- SrMg2ScAu4 (R-3m), neutral Au-on-Mg antisite, 32-atom cell: DFT (r2SCAN) density of states N(E) averaged over approximately EF ± 0.4 eV 0.491 states/eV per atom
- Be2SeTe (I-42d), Bi substituting for Te, 1 in 16: r2SCAN+rVV10 total magnetic moment per cell 1 Bohr magnetons, largest atomic spin magnetic moment 0.184 Bohr magnetons
- Rb2TaSCl5 (No. 107): DFT-LDA theoretical max. energy gap near EF 2.029 eV, theoretical ε(lowest unoccupied) − ε(highest occupied) 2.029 eV
- Cs2TcF6 (No. 164): DFT (r2SCAN) a-axis lattice constant 6.244 Å, c-axis lattice parameter 4.981 Å, density ρ 4.716 g/cm3, average nearest-neighbor distance 2.209 Å, min. internuclear distance 1.944 Å; vs lab value: a = 6.24, c = 4.98 Å (200 K, diffraction)